orthorhombic RbTlTaSBr5 (Imm2, orthorhombic) by PET-MAD-S 1.6 (machine-learned potential) -> volume per atom 31.6 Å³ per atom
tetragonal Nb2Si (I4/mcm, tetragonal) by PBEsol -> volume per atom 16.0 Å³ per atom
Hf4ZnInC2 (P-6m2) by PBEsol -> volume per atom 16.6 Å³ per atom
Ba4Si2SeS7 (P1) by PBEsol -> volume per atom 26.5 Å³ per atom
tetragonal ZrS (zirconium monosulfide) (P4/nmm, tetragonal) by r2SCAN -> volume per atom 18.0 Å³ per atom [experimental value: volume 19.88 Å³/atom (diffraction)]
tetragonal CaZrV2O8 (I-4m2, tetragonal) by r²SCAN+D3(BJ)-ATM -> volume per atom 12.5 Å³ per atom
monoclinic Sc8AlInSe2S4 (C2/m, monoclinic) by PET-OMAD-S (machine-learned potential) -> volume per atom 19.0 Å³ per atom
tetragonal Fe3Co3Pt (I4mm, tetragonal) by EAM (force field) (remark: doubtful: it relaxed to a cell whose proportions differ from the given one's by over 8%) -> volume per atom 11.5 Å³ per atom